Calculated properties

Within HSE06 + SOC, the Ga0.375In0.625As–In0.5Al0.375Ga0.125As heterointerface, coherently strained to (001)-oriented InP is found to have an Ec(In0.5Al0.375Ga0.125As) - Ec(In0.625Ga0.375As) of 0.435 eV, an Ev(In0.625Ga0.375As) - Ev(In0.5Al0.375Ga0.125As) of 0.224 eV, a calculated band gap of Ga0.375In0.625As of 0.536 eV and a calculated band gap of In0.5Al0.375Ga0.125As of 1.19 eV.
Within HSE06 + SOC, the ZnTe0.5S0.5–AlP heterointerface, coherently strained to (110)-oriented GaAs0.71P0.29 is found to have an Ev(ZnS0.5Te0.5) - Ev(AlP) of 0.439 eV, a calculated band gap of ZnTe0.5S0.5 of 2.21 eV and a calculated band gap of AlP of 2.11 eV.
Within r2SCAN+rVV10 with HSE06 band edges, a body-centered tetragonal In(101) contact on α-Mg3Sb2(0001) (remark: this method failed a lab check: a barrier's change between two metals on one substrate) is found to have an electron barrier height of 0.304 eV and a hole barrier height of 0.214 eV.
hexagonal WSe2(0001) covered by perovskite GdScO3(110) was studied in r2SCAN+rVV10, where its W_sep equals 0.396 J/m^2, its minimum atom–atom distance between film and substrate equals 3.09 angstrom and its interfacial dipole equals -0.206 eV.
Within r2SCAN+rVV10 with HSE06 band edges, Fm-3m LiCl(100) on P-3m1 HfS2(0001) is found to have an Ev(LiCl) - Ev(HfS2) of -1.10 eV and an Ec(LiCl) - Ec(HfS2) of 4.94 eV.
orthorhombic Rb2PtS2(013) covered by tetragonal SnO2(110), lattice match 3 was studied in r2SCAN+rVV10, where its W_sep equals 1.03 J/m^2, its minimum atom–atom distance between film and substrate equals 1.65 angstrom and its interfacial dipole equals 2.59 eV.
Within r2SCAN+rVV10, orthorhombic Zn2SnO4(001) [spinel (100)] covered by tetragonal Ta3B2(100) (remark: this method failed a lab check: work of separation) is found to have a W_sep of 4.15 J/m^2.
HfO2 with an InTa overlayer was studied in r2SCAN (remark: a learned potential made the glass), where its vacuum work function of the separated metal slab equals 4.19 eV and its W_sep (unrelaxed) equals 0.672 J/m^2.
Within r2SCAN+rVV10, the ML α-In2Se3 (tetrahedral In down)/AuAl2(111) interface is found to have a Wad (unrelaxed) of 0.464 J/m^2, an interfacial separation d_int of 2.65 angstrom, a work function Φ of the contact of 4.43 eV and a vacuum-level shift ΔE_vac upon sheet adsorption of 1.06 eV.
Im-3m Mo(110) on Pmc21 AlGaN2(010) [wurtzite (10-10)], fit 3 was studied in r2SCAN+rVV10, where its minimum atom–atom distance between film and substrate equals 2.06 angstrom and its interfacial dipole equals 0.266 eV.
Within HSE06 + SOC, the In0.625Ga0.375As0.5625P0.4375–Al0.6875In0.3125As heterointerface, coherently strained to (001)-oriented InP is found to have an Ec(In0.3125Al0.6875As) - Ec(In0.625Ga0.375As0.5625P0.4375) of 0.648 eV, an Ev(In0.625Ga0.375As0.5625P0.4375) - Ev(In0.3125Al0.6875As) of 0.146 eV, a calculated band gap of In0.625Ga0.375As0.5625P0.4375 of 0.915 eV and a calculated band gap of Al0.6875In0.3125As of 1.71 eV.
When AlFeCo2 (alloy, Pm-3m) is measured, the formation enthalpy is -0.2332 eV/atom (298 K, high-temperature direct synthesis calorimetry). Within r2SCAN, cubic AlFeCo2 (space group Fm-3m) is found to have a heat of formation of -0.39 eV/atom.